{"compound": "tetragonal magnesium tin oxide (MgSnO2)", "space_group": "P4mm", "system": "at 4 GPa", "method": "PBE+D3(BJ)", "calculated electronic band gap [eV]": 0.87}
{"compound": "rhombohedral hafnium carbide (Hf8C5)", "space_group": "R-3m", "system": "biaxially strained by +2% in the (0001) plane", "method": "rev-vdW-DF2", "calculated electronic band gap [eV]": 0.00}
{"compound": "trigonal WMoS2Se2", "space_group": "P3m1", "system": "-3.6% equibiaxial strain in (0001), other strain components zero", "measured": "WMoS2Se2 (alloy, P63/mmc): optical gap 1.74 eV (nanostructure, UV-Vis absorbance)", "method": "PBE+D3(BJ)", "calculated electronic band gap [eV]": 0.29}
{"compound": "trigonal ZrHf3S4Se4", "space_group": "P3m1", "method": "rev-vdW-DF2", "remark": "doubtful: the gap is so narrow that the bands may be crossed or inverted", "calculated electronic band gap [eV]": 0.11}